compound, symmetry, case, expt., method, remark, result
Ga2 Se1 Te1, P6₃mc, "isolated sheet, 4 layers thick", "GaTe0.5Se0.5 (alloy, monoclinic, C2/m): band gap = 1.8 eV (nanostructure, photoluminescence)", HSE06@PBE, -, calculated E_gap 0.97 eV
S4 Sn1 Ti1, P3̄m1, "neutral vacant S site (Va_{S}) (next to 3 Ti), 24-atom simulation cell, with respect to the elemental phases", -, PBE+D3(BJ), -, formation enthalpy 2.61 eV
Mo1 S2, -, "neutral vacant Mo site (Va_{Mo}) in a sheet, in the sulfur-rich limit, using a cell of 36 atoms", -, PBEsol, doubtful: it includes the strain energy of another functional's geometry, formation enthalpy 4.68 eV
(110)-oriented vacancy-ordered double perovskite Cs₂SnCl₆ surface, Fm3̄m, d_slab = 11.0 Å, -, r2SCAN, -, valence band maximum below the vacuum level 7.44 eV
(100)-oriented Hf1 Ti3 surface, Imm2, d_slab = 6.0 Å, -, PBE, -, work function 2.58 eV
(112̄0)-oriented delta-WN surface, P6̄m2, d_slab = 10.0 Å, -, PBE, -, density of states at the Fermi energy 0.358 states/eV per atom
Al1 Ru2 Ta1, P4/mmm, -, -, PBE, -, incompressibility 229 GPa
(112̄0)-oriented Al1 N2 Sc1 surface, R3̄m, d_slab = 7.6 Å, -, HSE06, -, electron affinity χ 2.73 eV
Ag1 Al6 Cu1, Pmmm, "Zn incorporated on the Cu sublattice (Zn_{Cu}), on 1 of 4 sublattice sites", -, vdW-DF, doubtful: it includes the strain energy of another functional's geometry, substitutional energy 0.18 eV
Ga1 Ge8 Si3, P1, long dopant–dopant distance, -, optB86b-vdW, doubtful: it includes the strain energy of another functional's geometry, defect pairing energy (negative when pairing is favourable) -0.036 eV
(112̄0)-oriented Al1 Mo1 Nb1 surface, P3m1, d_slab = 6.8 Å, -, revPBE, doubtful: it includes the strain energy of another functional's geometry, surface energy σ 2.12 J/m^2
(112̄0)-oriented Ga1 Hg2 Pb2 Pt1 surface, R3̄m, d_slab = 4.7 Å, -, PBEsol, -, work function 3.86 eV